DFT results

[DFT (PBEsol)] ZrTe (P-6m2), +1.5% uniaxial strain along [11-20]: cell volume per atom = 23 A^3/atom; vs measured: unstrained ZrTe (P-6m2): volume = 23.63 Å³/atom (diffraction)
[DFT (r2SCAN)] CaGaAlSe4 (Cmcm, No. 63): cell volume per atom = 26 A^3/atom
[DFT (r2SCAN)] NaPbH (P21/m): cell volume per atom = 23 A^3/atom
[MS2] WMoPt2 (Cmmm, No. 65): cell volume per atom = 15 A^3/atom
[PET-MAD-S 1.6 (machine-learned potential)] MgCu2SiSeTe3 (Cm, No. 8): cell volume per atom = 26 A^3/atom
[hybrid DFT (HSE06)] ScNi4Ga (Cmmm): cell volume per atom = 13 A^3/atom
[DFT (r2SCAN)] Ge3C (P-3m1, No. 164): cell volume per atom = 17 A^3/atom
[PET-OMat-S (machine-learned potential)] chalcopyrite LiInS2: cell volume per atom = 23 A^3/atom; vs measured: LiInS2 (Pna21): volume = 22.43 Å³/atom (diffraction)